Cs2RbInBiAs (Ima2) (temperature: 300) was studied in r2SCAN+rVV10, where its max. principal κL (300 K, BTE, r2SCAN) equals 0.48 W m⁻¹ K⁻¹, its r2SCAN-BTE orientationally averaged lattice thermal conductivity at 300 K in the isotopically pure limit equals 0.35 W m⁻¹ K⁻¹, its fractional four-phonon contribution to the inverse lifetime of heat-carrying phonons at 300 K from Boltzmann transport theory at the r2SCAN level equals 18.1 %, its phonon mean-free-path at a normalised accumulated thermal conductivity of 0.5 at 300 K (Peierls–Boltzmann equation, r²SCAN) equals 11.0 nm, its lattice thermal conductivity along the a axis at 300 K from the Boltzmann transport equation with r2SCAN equals 0.48 W m⁻¹ K⁻¹ and its b-axis κl at T = 300 K obtained by solving the BTE with the r²SCAN functional equals 0.24 W m⁻¹ K⁻¹.
SrNd3Te4 (Pm-3m) was studied in DFT (r2SCAN), where its G equals 26 GPa and its modulus of elasticity equals 68 GPa.
Within DFT (r2SCAN), the (20-21) surface plane of Ni3Ge (P63/mmc) (no spin) is found to have a WF of 4.86 eV.
Within Boltzmann equation in PET-MAD, on a structure that the potential relaxed and DFT didn't, Ba2SrAl2O6 (R-3m) (temperature: 600) is found to have a MLIP-predicted mean relative line width of the phonon modes at 600 K from the Peierls-Boltzmann equation of 10.60 %.
When DyMnO3 (P63cm) is measured, the volume is 12.64 Å³/atom (diffraction). DyMnO3 (P63cm) was studied in r2SCAN+U, where its volume per atom equals 12.4 Å3/atom.
Within DFT (r2SCAN), ZrTiOs2 (Fm-3m) is found to have an enthalpy of formation of -0.65 eV/atom.
Within DFT (r2SCAN), KBa3Hf2Nb2O12 (P-4m2) is found to have an enthalpy of formation of -3.30 eV/atom.
Within TASK, Ba2SiP4 (I-42d) is found to have a theoretical offset of the lowest direct gap above the band gap from the TASK meta-GGA of 0.25 eV.
MgGeN2 (Pmc21) (temperature: 300) was studied in Boltzmann equation in the hybrid HSE06, where its average κL at 300 K (HSE06, BTE) equals 84.37 W m⁻¹ K⁻¹, its phonon thermal conductivity κph at 300 K in the direction of poorest heat conduction, calculated with HSE06 equals 60.3 W m⁻¹ K⁻¹, its ratio of maximum to minimum directional lattice thermal conductivity at 300 K from the Boltzmann transport equation with HSE06 equals 1.86, its mean ratio of phonon linewidth to phonon frequency at 300 K from the Boltzmann equation with HSE06 force constants equals 0.40 % and its HSE06 BTE fraction of phonon thermal conductivity arising from intermode tunneling at 300 K equals 0.14 %.
Ni4ScIn6SnO16 (P2/m) was studied in r2SCANh, where its enthalpy of formation equals -1.84 eV/atom.
Within r2SCAN+rVV10, the (021) surface plane of CS2 (Cmce) is found to have a surface energy of 0.12 J/m².
BaPo (P63/mmc) (temperature: 900, bands: hse06, carriers: electrons, doping: 19) was studied in perturbation theory (r2SCAN), where its ion-clamped dielectric constant passed to AMSET equals 6.1.